Calculated properties

Si2GeN4 (space group P21/m) | HSE06@PBE | computed direct band gap 5.370 eV
Y2InN3 (space group Pmmm) | LDA | average volume per atom 13.5 Å³/atom
Pt2Pd3 (space group Immm), (010) surface, 7.9 Å film | PBE | work function φ 5.26 eV
Ba2SrHg3 (space group P-3m1) | LDA (remark: doubtful: it includes the strain energy of another functional's geometry) | excess enthalpy over a mechanical mixture of Pm-3m SrHg and Pm-3m BaHg 4.567 meV/atom
beta-Ge3N4 (space group P63/m), neutral Ge vacancy, 28-atom simulation cell | PBE (remark: doubtful) | maximum atom-resolved spin moment 0.667 μB
wurtzite AlAs (space group P63mc), (10-10) surface, 10.5 Å film | r2SCAN+D3(BJ) | ionization energy 5.62 eV [experimental value: AlAs (F-43m): ionisation energy 6 eV]
MoSSe (space group P-6m2), neutral S vacancy, 24-atom cell, from the pure elements | LDA (remark: doubtful: it includes the strain energy of another functional's geometry) | defect formation energy 3.68 eV
ZnCdTi2O6 (space group R3) | PBE (remark: doubtful: it includes the strain energy of another functional's geometry) | ΔEf -2.29 eV/atom
(11-20) In2CO surface (space group R3m), 5.5 Å thin film | r2SCAN (remark: doubtful: the gap is so narrow that the bands may be crossed or inverted) | computed direct band gap 0.096 eV
Pt2GeSi, (010) film, about 12 Å thick (on the ordered crystal's own axes), with Pb for the outermost Ge | PBEsol | density of states within about 0.2 eV of the Fermi energy 0.398 states/eV per atom
BaCdPF (space group P4/nmm) | r2SCAN+D3(BJ) | computed direct band gap 1.451 eV
PbSnS2, free-standing 2D crystal | HSE06@PBE (remark: doubtful) | ionization energy 4.24 eV
YScPt2Bi2 (space group P-4m2), Sb atom occupying a Bi lattice site (site 2 of 2), 1 in every 8 substituted | r2SCAN+rVV10 | computed HOMO-LUMO gap 0.000 eV
AsPS3 (space group P21/c), free-standing 2D crystal, number of layers: 1 | PBE+D3(BJ) | mean NN distance 2.170 Å | thickness d from the bottommost to the topmost atom 2.739 Å | unit-cell parameter a 4.304 Å | unit-cell parameter b 11.79 Å
BN (space group Fmm2), free-standing 2D crystal, 5-layer slab | r2SCAN | computed band-gap energy 4.90 eV [experimental value: BN (hexagonal, P63/mmc): band gap 5.9 eV (monolayer, 298 K, approximate value)]
ZrTiO4 (space group Pmc21), Cl atom occupying an O lattice site (next to 1 Ti and 2 Zr), 1 in every 16 substituted | HSEsol | computed max. energy gap near EF 3.073 eV | computed HOMO-LUMO gap 1.272 eV | net μ_spin per cell 1 μB | maximum atom-resolved spin moment 0.262 μB [experimental value: undoped ZrTiO4 (alloy, Pbcn): band gap 3.65 eV (diffuse reflectance at room temperature)]
CsK2Na (space group P4/mmm) | PBE | ΔEf 0.02 eV/atom
Mg8Si3Ge (space group Pm-3m) | PBE | compression modulus 54 GPa
PdAu, thin film exposing the (11-20) face, t_film ≈ 7 Å, surface ∥ parent {110}_cubic, outermost Pd → Ag | PBE | work function φ 4.79 eV
(100) In2BP2As surface (space group I-4m2), 5.7 Å thin film | PBEsol | work function φ 4.84 eV
GaAl3O6 (space group R3) | HSE06 | computed max. energy gap near EF 6.719 eV | computed HOMO-LUMO gap 6.719 eV [experimental value: GaAl3O6 (alloy, R-3c): band gap 7.88 eV (film, XPS energy-loss onset)]
Sc3InN4 (space group Fmmm), neutral N vacancy (site 1 of 3), 32-atom simulation cell | AM05 | computed max. energy gap near EF 0.522 eV | computed HOMO-LUMO gap 0.000 eV
InGaSeTe (space group Cm), free-standing 2D crystal, number of layers: 1 | LDA | energy of cleavage 0.31 J/m2
In2Ga2PSb3 (space group R3m) | PBEsol | density of states within about 0.4 eV of the Fermi energy 0.049 states/eV per atom